Simulation summary

We ran rev-vdW-DF2 on Hf1 S1 Se1 (P2/m) (biaxial ε_∥ = -1.5%, (100) plane) and found that its energy relative to the unstrained structure is 5.377 meV per atom and its mean biaxial stress (tension positive) is -2.486 GPa.
When Bi1 Sb1 Se4 Sn1 (R3m) (-1% [0001] uniaxial strain) is calculated with revTPSS, the mean density of states in a window of roughly ±0.2 eV centred on E_F is 0.377 states/eV per atom.
We ran MACE-MPA-0+D3(BJ) (machine-learned potential) on Hf2 K1 O6 Y1 (I-42m) and found that its cell volume per atom is 13.2 Å³ per atom.
We ran CHGNet 0.3.0 (machine-learned potential) on Ge1 Ni2 Si1 (P21/m) (+1.2% [100] uniaxial strain) and found that its energy relative to the unstrained structure is 0.383 meV per atom and its uniaxial stress (tension positive) is 0.706 GPa.
When hexagonal tungsten disilicide is calculated with DFT-HSE06, the calculated lowest direct band-gap energy E_dir is 1.132 eV.
When cadmium sulfide (P63/mmc) is calculated with DFT-PBEsol, the elastic stiffness constant C33 is 146.5 GPa and the elastic stiffness constant C44 is 7.81 GPa.
We ran rev-vdW-DF2 on MoHfTe4 (P-6m2) and found that its cell volume per atom is 27.5 Å³ per atom.
We ran DFT-r2SCAN on Ba1 Hf1 O6 Pb1 Zr1 (Pmmm) (+1% [010] uniaxial strain) and found that its cell volume per atom is 14.6 Å³ per atom.
We ran vdW-DF-cx on I2 In1 P2 V1 (P-6m2) and found that its mean density of states in a window of roughly ±0.2 eV centred on E_F is 0.470 states/eV per atom.
We ran DFT-PBE on Al3 As2 Sb1 (P3m1) and found that its cell volume per atom is 25.6 Å³ per atom.
We ran PET-OMat-S (machine-learned potential) on Se1 Te1 Zn2 (P-4m2) and found that its Hill shear modulus is 23.25 GPa, its E_VRH is 59.96 GPa, its ΔE relative to R3m is -5.49 meV per atom, its Poisson's ratio (Hill) is 0.290, its longitudinal wave velocity of the polycrystalline aggregate is 3.858 km/s and its polycrystalline transverse sound velocity is 2.099 km/s.
When BST50 (P4mm) (+1.2% [100] uniaxial strain) is calculated with rigid-ion Morse (force field) (remark: doubtful), the energy relative to the unstrained structure is 0.784 meV per atom and the uniaxial stress (tension positive) is 1.655 GPa.
We ran HSE06@PBE on C2 Pd1 Rb2 (P-3m1) and found that its calculated lowest direct band-gap energy E_dir is 2.524 eV. As measured, it has a smallest direct gap of 2.77 eV (powder, diffuse reflectance).
When Mg1 O6 Si2 Zn1 (R3) is calculated with SevenNet-l3i5 (machine-learned potential), the elastic stiffness constant C44 is 58.45 GPa, the Poisson's ratio (Hill) is 0.288, the longitudinal wave velocity of the polycrystalline aggregate is 8.393 km/s, the polycrystalline transverse sound velocity is 4.577 km/s and the Debye temperature from elastic constants is 725.6 K.
When MnFeTi2O6 (R3) (at 3 GPa) is calculated with DFT-r2SCAN, the cell volume per atom is 10.3 Å³ per atom.
We ran DFT-r2SCAN on As2 Be2 Ca1 (P-3m1) (-2% [0001] uniaxial strain) and found that its length of lattice vector a is 3.893 Å, its unit-cell edge length c is 6.663 Å, its theoretical density is 3.948 g/cm^3, its mean nearest-neighbour distance is 2.426 Å, its minimum distance from Ca to its nearest neighbors is 2.918 Å and its largest Ca–ligand distance in the first coordination shell is 2.918 Å. In experiments on unstrained As2 Be2 Ca1 (P-3m1), a = 3.876 Å (Guinier powder X-ray diffraction).